{"formula": "MgPt2Al2 intermetallic", "sg": "P-3m1, trigonal", "xc": "hybrid DFT (HSE06)", "atomic volume [A^3/atom]": 16.6}
{"formula": "ruthenium iridium silicide Ru3IrSi4", "sg": "Im-3m, cubic", "xc": "DFT (r2SCAN)", "atomic volume [A^3/atom]": 12.6}
{"formula": "RhAgCdSi", "sg": "F-43m", "xc": "DFT (r2SCAN)", "atomic volume [A^3/atom]": 15.7}
{"formula": "B2 ruthenium monoaluminide", "xc": "DFT (PBEsol)", "atomic volume [A^3/atom]": 13.2, "lab value": "volume = 13.39 Å³/atom (diffraction)"}
{"formula": "NiTi13O28", "sg": "C2/m", "xc": "r²SCAN+U", "atomic volume [A^3/atom]": 10.3}
{"formula": "Ge4SbTe3", "sg": "R-3m, rhombohedral", "xc": "r²SCAN+rVV10", "atomic volume [A^3/atom]": 27.6}
{"formula": "Ca3C18F2", "sg": "P-62m, hexagonal", "xc": "r²SCAN+rVV10", "atomic volume [A^3/atom]": 10.3}
{"formula": "TlIn18Sb5S36", "sg": "Pm", "xc": "HSEsol", "atomic volume [A^3/atom]": 23.0}
{"formula": "iron aluminum carbide Fe12Al4C3", "sg": "Im-3m, cubic", "xc": "DFT (r2SCAN)", "atomic volume [A^3/atom]": 11.3}
{"formula": "Zr9N10", "sg": "C2/m", "case": "no spin", "xc": "DFT (r2SCAN)", "atomic volume [A^3/atom]": 13.7}
{"formula": "potassium nickel phosphide K2NiP2", "sg": "Cmcm, orthorhombic", "xc": "DFT (r2SCAN)", "atomic volume [A^3/atom]": 24.4, "lab value": "volume = 24.76 Å³/atom (diffraction)"}
{"formula": "TaIO5", "sg": "Pm, monoclinic", "xc": "DFT (r2SCAN)", "atomic volume [A^3/atom]": 15.1}
{"formula": "ZrGe2", "sg": "P6222", "xc": "hybrid DFT (HSE06)", "atomic volume [A^3/atom]": 17.9, "lab value": "ZrGe2 (Cmcm): volume = 17.78 Å³/atom (diffraction)"}
{"formula": "Ti2Ge3Si", "sg": "Pmma, orthorhombic", "xc": "DFT (r2SCAN)", "atomic volume [A^3/atom]": 15.6}
{"formula": "In2ZnGeN4", "sg": "Pmn21, orthorhombic", "xc": "DFT (r2SCAN)", "atomic volume [A^3/atom]": 13.4}
{"formula": "Nb6AlBi intermetallic", "sg": "P4/mmm, tetragonal", "xc": "DFT (PBEsol)", "atomic volume [A^3/atom]": 19.1}
{"formula": "lithium beryllium indium telluride LiBe2InTe4", "sg": "I-42m, tetragonal", "xc": "r²SCAN+rVV10", "atomic volume [A^3/atom]": 26.9}
{"formula": "CaCdF4", "sg": "P-3m1", "xc": "DFT (r2SCAN)", "atomic volume [A^3/atom]": 13.2}
{"formula": "calcium lead vanadium oxide CaPbV2O8", "sg": "Cc, monoclinic", "xc": "r²SCAN+U", "atomic volume [A^3/atom]": 13.3}
{"formula": "InGa3Se5", "sg": "I212121", "xc": "r²SCAN+rVV10", "atomic volume [A^3/atom]": 25.6}
{"formula": "Si2As2H7", "sg": "P-1, triclinic", "xc": "DFT (r2SCAN)", "atomic volume [A^3/atom]": 16.2}
{"formula": "Nd4O5Se", "sg": "P-3m1, trigonal", "xc": "DFT (r2SCAN)", "atomic volume [A^3/atom]": 17.4}
{"formula": "CuPt-ordered GaInP2", "sg": "R3m, rhombohedral", "xc": "r²SCAN+rVV10", "atomic volume [A^3/atom]": 22.8}
{"formula": "zirconium titanium carbide ZrTiC2", "sg": "R-3m, rhombohedral", "xc": "DFT (r2SCAN)", "atomic volume [A^3/atom]": 11.6}